DFT (LDA) gives Al5GaP3As3 in P31m, No. 157 a hole effective mass (harmonic mean over directions) of 0.296 m_e.
DFT-PBEsol predicts that the (010) surface of Nb2AsP in Imm2 (6.9 Å film) has a vacuum work function of 4.78 eV.
DFT-PBEsol predicts that the (110) surface plane of NbCo2Al in P4/mmm, No. 123 (7.9 Å thick film) (remark: doubtful: it includes the strain energy of another functional's geometry) has a surface energy γ of 2.65 J m-2.
optB88-vdW predicts that the (100) surface plane of SrPd2As2 in I4/mmm, No. 139 (6.5 Å thick film) has a vacuum work function of 4.05 eV.
DFT-PBEsol predicts that Cs2MnHF5 in I4mm, No. 107 has a mixing energy relative to Cs2MnF6 and Cs2MnH6 in the Fm-3m structure of -22.94 meV per atom.
HSEsol gives an atomically thin sheet of H2CrO2 in Cmc21, No. 36 (2 ML) (remark: not the ground state) a calculated bandgap of 2.16 eV.
DFT-PBEsol predicts that YbTlSSe in R3m, No. 160 has an a-axis lattice constant of 4.021 Å and a length of lattice vector c of 21.72 Å.
PW91 gives a film with its surfaces parallel to the (001) planes of K (t ≈ 8 Å, outermost K atoms replaced with Cs) (remark: doubtful) a DOS near E_F (about ±0.2 eV) of 1.119 states/eV per atom.
PW91 predicts that the (111) surface plane of L12 NbZn3 (9.1 Å thick film) has a DOS near E_F (about ±0.2 eV) of 0.690 states/eV per atom.
DFT-PBE predicts that the (11-20) surface of AgCrTe2 in R3m (4.1 Å film) has a vacuum work function of 4.81 eV.
r2SCAN+D3(BJ) predicts that a sheet of InSbSeTe2 in R3m (1 layer) has a hole effective mass (harmonic mean over directions) of 0.346 m_e.
DFT-r2SCAN predicts that a film with its surfaces parallel to the (100) planes of NiGe (t ≈ 8 Å, outermost Ge atoms replaced with Al) (remark: doubtful) has a DOS near E_F (about ±0.2 eV) of 0.541 states/eV per atom.
DFT-PBE gives the (10-10) surface plane of NiAs-type AuSn (3.8 Å thick film) a DOS near E_F (about ±0.2 eV) of 0.662 states/eV per atom.
DFT-PBE gives a sulfur dopant on a phosphorus site (next to 3 Ta and 3 W) in TaWMoP3 in P3m1, No. 156 (1 of 12 replaced) a DOS near E_F (about ±0.4 eV) of 0.444 states/eV per atom.
EAM (force field) predicts that Mo2Pt3Pd in Pmm2, No. 25 has a mean atomic volume of 15.4 Å3/atom.
SevenNet-l3i5+D3(BJ) (machine-learned potential) gives a bismuth dopant on a tellurium site in ordered MoS1.5Te0.5 in P3m1, No. 156 (1 of 4 replaced) a substitutional energy of 0.55 eV.
r2SCAN+rVV10 predicts that the (110) surface plane of chromatite (CaCrO4) (7.8 Å thick film) (remark: doubtful) has a surface energy γ of 0.68 J m-2.
DFT-r2SCAN predicts that the (111) surface of AuCu3-type YIn3 in Pm-3m (5.3 Å film) has a vacuum work function of 3.53 eV.
DFT (LDA) gives a neutral sulfur-site vacancy (next to 3 Ta) in TaWS4 in P-6m2, No. 187 (calculated in a cell of 24 atoms) a DOS near E_F (about ±0.4 eV) of 0.241 states/eV per atom.
PBE0@PBE predicts that the (101) surface plane of NaInTe2 in I4/mcm, No. 140 (5.4 Å thick film) has an electron affinity (EA) of 2.54 eV.
PET-OMat-S (machine-learned potential) gives a neutral cadmium-on-magnesium antisite in ordered Mg0.25Cd0.75Te in P3m1, No. 156 (supercell size: 32 atoms, reference: pure elements) an E_f of 0.84 eV.
DFT-PBEsol predicts that La substituting for Ta in BaTaO3 in R-3m (under -2% of biaxial strain in the (111) plane, 25% La) has an a-axis lattice constant of 5.650 Å, a length of lattice vector c of 7.691 Å, an avg. dopant–NN distance (6 neighbors) of 2.264 Å and an atomic volume change ΔΩ/Ω_0 of 6.924 %.
DFT-PBE gives an indium dopant on a zinc site in VZn3 in Pm-3m, No. 221 (1 of 24 replaced) a DOS near E_F (about ±0.4 eV) of 0.519 states/eV per atom.
PBE+D3(BJ) gives a chlorine dopant on a selenium site in ordered Hf0.5Zr0.5SSe in P-3m1, No. 164 (1 of 8 replaced) a substitutional energy of -0.64 eV.
SevenNet-0 (machine-learned potential) predicts that WP2 in Cmc21 has a mean atomic volume of 15.0 Å3/atom. Experiment gives it a volume of 14.64 Å³/atom (diffraction).
DFT-PBEsol gives the (100) surface plane of HgTe in I-4m2, No. 119 (11.8 Å thick film) a mean NN distance of 2.995 Å, a distance between the top and bottom atomic planes of the slab of 9.212 Å and a separation of the closest pair of atoms of 2.946 Å.
WC predicts that W3Au in Fm-3m, No. 225 (remark: doubtful: it includes the strain energy of another functional's geometry) has a mixing energy relative to Au and W in the Im-3m structure of 529.2 meV per atom.
MACE-MPA-0 (machine-learned potential) predicts that WCr2Si6 in C222, No. 21 has a mean atomic volume of 12.6 Å3/atom.
DFT-PBEsol gives the (10-10) surface plane of WMo2 in P-3m1, No. 164 (3.8 Å thick film) a vacuum work function of 4.17 eV.
PET-OMat-S (machine-learned potential) gives the (110) surface plane of cubic InP in F-43m, No. 216 (8.4 Å thick film) a surface energy γ of 0.58 J m-2. Experiment gives it a surface energy of 0.86 J/m² ((110) face, fracture surface energy).
vdW-DF-C09 gives a neutral magnesium-site vacancy in ordered Mg2Ge0.5Si0.5O4 in I-4, No. 82 (calculated in a cell of 28 atoms) a total spin moment per cell of 2 μ_B and a largest local magnetic moment (spin contribution) of 0.340 μ_B.
WC predicts that GeSiCSn in R3m, No. 160 has a DOS near E_F (about ±0.2 eV) of 0.052 states/eV per atom.